First-principles data

When RbH5 (space group C2/m, no. 12) is calculated with r2SCAN, the volume is 12.8 Å3/atom.
When TiNbZn2 (space group P4/mmm, no. 123) is calculated with r2SCAN, the volume is 15.5 Å3/atom.
We ran r2SCAN on YNi6Sn6 (space group Immm) and found that its volume is 16.6 Å3/atom.
We ran r2SCAN on SrAg4Sb2 (space group R-3m, no. 166) and found that its volume is 23.6 Å3/atom. In experiments on it, the volume is 23.19 Å³/atom (295 K, diffraction).
We ran r2SCAN on Ca2Au3Al (space group Fmmm, no. 69) and found that its volume is 22.3 Å3/atom.
We ran r2SCAN+rVV10 on C9H9NO2 (space group P-1, no. 2) and found that its volume is 8.7 Å3/atom. When it is measured, the volume is 9.22 Å³/atom (150 K, diffraction).
We ran r2SCAN on ZrIrSn (space group P-62c, no. 190) and found that its volume is 19.2 Å3/atom. As measured, ZrIrSn (P-62m) has a volume of 18.88 Å³/atom (diffraction).
We ran r2SCAN+rVV10 on Tl2TiCl4F2 (space group C2/m, no. 12) and found that its volume is 22.4 Å3/atom.